MnGa2S4 (I-4): calculated and measured properties

Lattice constant a. Measurements give 5.46 Å (single crystal, X-ray diffraction). Calculations give 5.363 Å with PBEsol, 5.511 Å with HSE06, 5.483 Å with PBE and 5.457 Å with r²SCAN.

Band gap. In the lab it is 3.75 eV (single crystal, along c, spectroscopic ellipsometry) and 3.47 eV (single crystal, in the basal plane, spectroscopic ellipsometry). Calculations give 2.51 eV with r2SCAN+rVV10, 2.13 eV with rVV10+U, 3.99 eV with GW (G0W0 from r2SCAN), 0.87 eV with PBEsol, 3.52 eV with HSE06, 2.53 eV with mBJ, 1.94 eV with PBEsol+U, 3.46 eV with r2SCANh, 1.15 eV with PBE, 0.79 eV with LDA, 1.23 eV with PW91, 5.73 eV with M05-2X, 2.53 eV with r²SCAN and 2.12 eV with r2SCAN+SOC.